First-principles data

compound  symmetry  functional  result  experimental value
SnSO4  Pnma  HSE06 hybrid DFT  theoretical lowest direct bandgap 5.47 eV  -
CdGa$_{2}$O$_{4}$ spinel  -  HSE06 hybrid DFT  theoretical lowest direct bandgap 3.51 eV; calculated density 6.57 g/cm3; E$_{hull}$ (compound itself excluded from the hull) -5 meV per atom  band gap 3.5 eV (powder, diffuse reflectance), density 6.62 g/cm³ (spinel, X-ray density)
LiBiSe2  R-3m  HSE06 hybrid DFT  theoretical lowest direct bandgap 1.57 eV; calculated density 6.46 g/cm3; E$_{hull}$ (compound itself excluded from the hull) -7 meV per atom  -
Mg$_{2}$ZnWN$_{4}$  I$\bar{4}$2m, tetragonal  HSE06 hybrid DFT  theoretical lowest direct bandgap 3.72 eV; theoretical E$_{gap}$ with SO coupling 3.21 eV  -